Ba3AlS4Cl (Pnma): calculated and measured properties

### Volume
| source | value | notes |
|---|---|---|
| r2SCAN meta-GGA | 27.88 Å³/atom | calculated |
| r2SCAN+rVV10 | 27.36 Å³/atom | calculated |
| experiment | 27.31 Å³/atom | 296 K, diffraction |